Computed values

NaH3Co2Mo2O10 [C2/m], F substituting for O (next to 1 Mo), 1 in 20 / r2SCAN / calculated maximum gap around the Fermi energy 0.732 eV / calculated energy gap between occupied and unoccupied states 0.732 eV
Cu₂S₄SiSr [I4̄2m], Sb-on-Si substitution, sublattice concentration 1/4 / r2SCAN / calculated maximum gap around the Fermi energy 1.209 eV / calculated energy gap between occupied and unoccupied states 0.000 eV [experiment: undoped Cu2S4SiSr (trigonal): band gap 3.4 eV]
AgCrS₄Ti [P2], vanadium-on-Ti substitution (site 2 of 2), sublattice concentration 1/4 / HSEsol / calculated maximum gap around the Fermi energy 0.684 eV / calculated energy gap between occupied and unoccupied states 0.684 eV / total spin moment per cell 13 μB / largest local spin magnetic moment μ_spin 2.897 μB
Ge₁₃Si [R3], P-on-Ge substitution (site 1 of 5), with 7.69% phosphorus / HSE06 / calculated maximum gap around the Fermi energy 0.683 eV / calculated energy gap between occupied and unoccupied states 0.000 eV
Al₄N₃P [Pm] / LDA / calculated maximum gap around the Fermi energy 0.568 eV / calculated energy gap between occupied and unoccupied states 0.568 eV
GeO₄V [I4̄], neutral vanadium self-interstitial, periodic cell with 30 atoms / PBEsol / calculated maximum gap around the Fermi energy 0.343 eV / calculated energy gap between occupied and unoccupied states 0.000 eV
ZrO2 [Pca21], Sb substituting for Zr, 1 in 16 / DD-r2SCANH / calculated maximum gap around the Fermi energy 2.451 eV / calculated energy gap between occupied and unoccupied states 1.970 eV / total spin moment per cell 1 μB / largest local spin magnetic moment μ_spin 0.205 μB [experiment: undoped ZrO2 (P21/c): band gap 5.5 eV]
CaIrO3-type GeMgO₃, Ag-on-Mg substitution, sublattice concentration 1/6 / HSE06 / calculated maximum gap around the Fermi energy 1.810 eV / calculated energy gap between occupied and unoccupied states 1.797 eV / total spin moment per cell 1 μB / largest local spin magnetic moment μ_spin 0.483 μB [experiment: undoped GeMgO3 (Pbca): optical gap 5.68 eV (polycrystal, 295 K, diffuse reflectance)]
Ba2InSbO6 [Fm-3m] / AM05 / calculated maximum gap around the Fermi energy 0.797 eV / calculated energy gap between occupied and unoccupied states 0.797 eV
Al₃As₃InSb [P3m1], neutral As-on-In antisite, periodic cell with 32 atoms / HSE03 / calculated maximum gap around the Fermi energy 0.558 eV / calculated energy gap between occupied and unoccupied states 0.558 eV
GdNbO4 [C2/c], N substituting for O (3-fold site), 1 in 16 / r2SCAN50 (remark: doubtful) / calculated maximum gap around the Fermi energy 5.776 eV [experiment: undoped GdNbO4 (monoclinic fergusonite, C2/c): band gap 4.93 eV (powder, UV-vis diffuse reflectance)]
Hf₂S₁₀Ti₂Zr [P3m1], Bi-on-Ti substitution (site 1 of 2), sublattice concentration 1/6 / HSE06 / calculated maximum gap around the Fermi energy 0.209 eV / calculated energy gap between occupied and unoccupied states 0.000 eV
La₃NbO₇ [C222₁] / HSE06 / calculated maximum gap around the Fermi energy 4.494 eV / calculated energy gap between occupied and unoccupied states 4.494 eV [experiment: La3NbO7 (phase not stated): band gap 3.9 eV (powder)]
chalcopyrite CdGeP₂ [I4̄2d], Sn-on-P substitution, sublattice concentration 1/16 / HSE06 (remark: doubtful) / calculated maximum gap around the Fermi energy 0.379 eV [experiment: undoped CdGeP2 (I-42d): band gap 1.8 eV]
CsO₈S₂V [P3̄], neutral Li interstitial, periodic cell with 36 atoms / PBEsol / calculated maximum gap around the Fermi energy 2.706 eV / calculated energy gap between occupied and unoccupied states 0.000 eV
CaO₃Sr₂ [P3̄m1], Ba-on-Sr substitution, sublattice concentration 1/8 / DSH / calculated maximum gap around the Fermi energy 6.266 eV / calculated energy gap between occupied and unoccupied states 6.266 eV
F₇FrY₂ [Cmmm], S-on-F substitution (site 2 of 3), sublattice concentration 1/21 / HSE06 / calculated maximum gap around the Fermi energy 3.900 eV / calculated energy gap between occupied and unoccupied states 2.258 eV / total spin moment per cell 1 μB
As₄Ga₆InSb₃ [P1], neutral Sb-on-As antisite (site 1 of 4), periodic cell with 28 atoms / HSE06 / calculated maximum gap around the Fermi energy 0.571 eV / calculated energy gap between occupied and unoccupied states 0.571 eV
Al₂GaInN₄ [Amm2], As-on-N substitution (next to 2 Al and 2 Ga), sublattice concentration 1/32 / LDA / calculated maximum gap around the Fermi energy 1.574 eV / calculated energy gap between occupied and unoccupied states 1.574 eV
MgSe₇Zn₆ [R3m], neutral H interstitial, periodic cell with 42 atoms / r2SCAN0 (remark: doubtful) / calculated maximum gap around the Fermi energy 2.661 eV / total spin moment per cell 0.000 μB / largest local spin magnetic moment μ_spin 0.069 μB
O₆SbScZn₂ [R3], Bi-on-Sb substitution, sublattice concentration 1/4 / M06 / calculated maximum gap around the Fermi energy 4.415 eV / calculated energy gap between occupied and unoccupied states 4.415 eV
Ga4SeS3 [P-6m2], Al substituting for Ga (site 3 of 4), 1 in 32 / DD-r2SCANH / calculated maximum gap around the Fermi energy 2.572 eV / calculated energy gap between occupied and unoccupied states 2.572 eV
Ge₃SeSn₂Te₄ [Cm], neutral Te vacancy (site 3 of 4), periodic cell with 30 atoms / r2SCAN+rVV10 / calculated maximum gap around the Fermi energy 0.237 eV / calculated energy gap between occupied and unoccupied states 0.000 eV
Co₃Si₇ [Im3̄m], Ge-on-Si substitution (4-fold site), sublattice concentration 1/28 / r2SCAN0 (remark: doubtful) / calculated maximum gap around the Fermi energy 1.208 eV / calculated energy gap between occupied and unoccupied states 1.208 eV
CuFe₂InSe₄ [I4̄2m], Zn-on-In substitution, sublattice concentration 1/4 / HSE06 (remark: doubtful: the run may have ended in a false, metastable or unconverged electronic or spin state) / calculated maximum gap around the Fermi energy 1.651 eV / calculated energy gap between occupied and unoccupied states 0.000 eV
SeTeZn₂ [Cm], I-on-Se substitution (site 2 of 2), with 25% iodine / HSE06 / calculated maximum gap around the Fermi energy 1.845 eV / calculated energy gap between occupied and unoccupied states 0.000 eV [experiment: undoped ZnSe0.5Te0.5 (alloy, F-43m): band gap 2.3 eV]
I₆RuZr [P31m] / r2SCAN / calculated maximum gap around the Fermi energy 1.398 eV / calculated energy gap between occupied and unoccupied states 1.398 eV
HfSe₈SnZr₂ [P3̄m1], In-on-Hf substitution, sublattice concentration 1/4 / r2SCAN+D3(BJ) / calculated maximum gap around the Fermi energy 0.427 eV / calculated energy gap between occupied and unoccupied states 0.000 eV
O₄SiZn₂ [I4̄2d] / HSE06@PBE / calculated maximum gap around the Fermi energy 4.718 eV / calculated energy gap between occupied and unoccupied states 4.718 eV [experiment: O4SiZn2 (willemite, R-3): band gap 5.4 eV]
tetragonal Ba₂MgO₇Si₂, Ge-on-Si substitution, sublattice concentration 1/8 / SCAN+rVV10 / calculated maximum gap around the Fermi energy 4.858 eV / calculated energy gap between occupied and unoccupied states 4.858 eV [experiment: Ba2MgO7Si2 (phase not stated): band gap 7.44 eV (approximate, host of Eu-doped phosphor, photoluminescence excitation)]
ε-InSe [P-6m2], Re substituting for Se (site 1 of 2), 1 in 16 / HSE12 / calculated maximum gap around the Fermi energy 0.873 eV / calculated energy gap between occupied and unoccupied states 0.873 eV / total spin moment per cell 3 μB / largest local spin magnetic moment μ_spin 2.631 μB [experiment: undoped InSe (P-6m2): band gap 1.31 eV (4 K, near-band-edge photoluminescence peak)]
Ga3AlP2As2 [Pm], neutral Al-on-Ga antisite (site 2 of 3), 32-atom cell / LDA / calculated maximum gap around the Fermi energy 1.198 eV / calculated energy gap between occupied and unoccupied states 1.198 eV